Computed values

r²SCAN run on ordered HgS0.8Te0.2 (I-4m2), +3% biaxial strain in the (100) plane, other dimensions held finished: E_strain = 17.00 meV per atom, mean in-plane normal stress in the tension-positive convention = 3.105 GPa
rev-vdW-DF2 run on lead tin oxide (PbSn3O4) (Cm), at 2 GPa finished: calculated minimum direct energy gap = 1.385 eV
PET-MAD-S 1.6 (machine-learned potential) run on thallium titanium selenide (TlTi5Se8) (C2/m), at 2 GPa finished: mean atomic volume = 20.9 A^3/atom; vs measured: TlTi5Se8 (C2/m) at ambient pressure: volume = 21.22 Å³/atom (diffraction)
GGA-PBE run on BaAlSiH (P3m1), -1% biaxial strain in the (0001) plane finished: mean atomic volume = 20.9 A^3/atom
PET-MAD-S 1.6 (machine-learned potential) run on lead zirconium oxide (PbZrO3) (Amm2), +1% biaxial strain in the (001) plane finished: mean atomic volume = 14.8 A^3/atom; vs measured: unstrained PbZrO3 (Amm2): volume = 14.36 Å³/atom (diffraction)
GGA-PBE run on Li2BiAsF12 (P-1) finished: unit cell dimension a = 5.351 angstrom, length of lattice vector b = 5.526 angstrom, cell length c = 9.272 angstrom, density = 3.830 g/cm³, average nearest-neighbor distance = 1.912 angstrom
PBE0@PBE run on K2NiF4-type Ba2SnO4, +3% biaxial strain in the (110) plane, other dimensions held finished: calculated minimum direct energy gap = 4.914 eV
GGA-PBEsol run on Co-Fe compound CoFe (Pmm2), -3% biaxial strain in the (001) plane, other dimensions held finished: average nearest-neighbor distance = 2.345 angstrom, shortest Co–neighbor distance in the first coordination shell = 2.345 angstrom, distance from Co to its farthest first-shell neighbor = 2.414 angstrom
r²SCAN run on CuAlSn2O6 (Pmm2) (remark: doubtful: it includes the strain energy of another functional's geometry) finished: E_form = -1.60 eV per atom
r²SCAN run on zinc gallium aluminum selenide (ZnGaAlSe4) (I-4), at 1 GPa finished: unit cell dimension a = 5.524 angstrom, cell length c = 10.87 angstrom, density = 4.785 g/cm³, average nearest-neighbor distance = 2.405 angstrom, shortest Al–neighbor distance in the first coordination shell = 2.395 angstrom, distance from Al to its farthest first-shell neighbor = 2.395 angstrom
GGA-PBEsol run on magnesium tin cadmium sulfide (MgSn2Cd2S5) (Imm2) finished: mean atomic volume = 20.9 A^3/atom
r²SCAN run on antifluorite Na2S (Fm-3m) finished: calculated band-gap energy = 3.16 eV
GGA-PBE run on B2NP (R3m) finished: compression modulus = 213 GPa
GGA-PBE run on BScN2 (P-4m2) (remark: doubtful: the cell is unstable against strain in DFT) finished: elastic stiffness constant C11 = 320.8 GPa, elastic stiffness constant C12 = 94.16 GPa, elastic stiffness constant C13 = 138.0 GPa, elastic stiffness constant C33 = 416.7 GPa, elastic stiffness constant C44 = -148.9 GPa
GGA-PBEsol run on lead titanium oxide (PbTiO3) (R3m) finished: calculated minimum direct energy gap = 2.461 eV
GGA-PBE run on HfZr2SiO8 (C222) (remark: doubtful: it includes the strain energy of another functional's geometry) finished: E_form = -3.15 eV per atom
GFN1-xTB (tight binding) run on W2Mo2S3Se5 (P3m1) finished: reciprocal of the direction-averaged inverse hole effective mass = 0.839 m_e
GGA-PBE run on ordered Rb0.6Na0.4Br (I4/mmm), on the lattice of K3Na2Br5 finished: average nearest-neighbor distance = 3.137 angstrom, mean distance d_avg of the 6 nearest atoms from the Rb site = 3.279 angstrom
DFT-LDA run on EuGe2-type CaSi2 finished: E_form = -0.47 eV per atom; vs measured: CaSi2 (R-3m): formation enthalpy = -151.04 kJ/mol
r2SCAN+D4 run on MgAg2SiS4 (Pmn2_1) finished: CBM effective mass = 0.26 m_e
GGA-PBEsol run on Mn-Fe-Ni compound MnFeNi2 (I-4m2), +3.6% biaxial strain in the (001) plane (remark: not the ground state) finished: magnetization M = 1.79 μB per atom
TPSS run on TaNbTe4 (P-6m2), at 4 GPa finished: mean density of states in a window of roughly ±0.2 eV centred on E_F = 0.962 states/eV per atom
GGA-PBEsol run on InGaZnO4 (R3m), +2.4% biaxial strain in the (0001) plane, other dimensions held (remark: doubtful) finished: direction-averaged optical dielectric constant = 4.824, directionally averaged long-wavelength refractive index = 2.196; vs measured: unstrained InGaZnO4 (phase not stated): electronic permittivity = 3.6
PET-OMat-S+D3(BJ) (machine-learned potential) run on ordered HgSe0.2Te0.8 (Cm) finished: mean atomic volume = 34.0 A^3/atom